First-principles data

hexagonal ordered Zr$_{0.5}$Ti$_{0.5}$N (P$\bar{6}$m2), -1.5% biaxial strain in the (0001) plane by PET-OMAD-S (machine-learned potential) (remark: without LO-TO splitting) => highest optical phonon frequency at Γ 680 cm^-1
LiBiZr2O6 (P4/mmm) by GGA-PBE => heat of formation -2.43 eV atom⁻¹
hexagonal TaAs (P$\bar{6}$m2), -1.5% biaxial strain in the (0001) plane by PET-MAD-S 1.6 (machine-learned potential) => volume per atom 17.0 Å³ per atom
monoclinic ordered Ge$_{0.5}$Si$_{2.5}$N$_{4}$ (Pm), +1.5% biaxial strain in the (001) plane, other dimensions held by GGA-PBE => hole effective mass m$_{h}$* harmonically averaged over directions 1.097 m_e, strain energy 7.857 meV per atom, average in-plane normal stress (+ tensile, − compressive) 7.509 GPa
orthorhombic BaSrTi$_{2}$O$_{6}$ (Amm2), +1.2% biaxial strain in the (001) plane by GGA-PBEsol => softest optical mode frequency at q = 0 (negative if unstable) -148.0 cm^-1
cubic SrTiO$_{3}$, at 5 GPa by HSEsol => calculated E$_{g}$ 3.28 eV [experiment: SrTiO3 (Pm-3m) at ambient pressure: band gap 3.2 eV (bulk)]
wurtzite AlN, +1% uniaxial strain along [1-100], other dimensions held by GGA-PBEsol => strain energy 1.172 meV per atom, tension-positive uniaxial stress 3.755 GPa
cubic LiSb$_{2}$ (Pa$\bar{3}$) by GGA-PBE => heat of formation 0.08 eV atom⁻¹
ThPd2H2 (P6/mmm) by MS2 => volume per atom 13.3 Å³ per atom
SrCo7O9 (P4/mmm) by PBE+U => heat of formation -1.20 eV atom⁻¹
beta-tin-type InSb (I$\bar{4}$m2), +0.8% biaxial strain in the (001) plane by PBE+D3(BJ) => volume per atom 27.4 Å³ per atom [experiment: unstrained InSb (F-43m): volume 33.85 Å³/atom (diffraction)]
rhombohedral ZnGeTe$_{2}$ (R$\bar{3}$m) by DFT-LDA => electronic density of states near the Fermi level (within about 0.2 eV) 0.306 states/eV per atom, Fermi velocity averaged over the Fermi surface 8.044 10⁵ m/s, G$_{H}$ 28.94 GPa, VRH-averaged elastic modulus E 75.25 GPa, elastic tensor component C$_{11}$ 98.72 GPa, elastic tensor component C$_{12}$ 42.46 GPa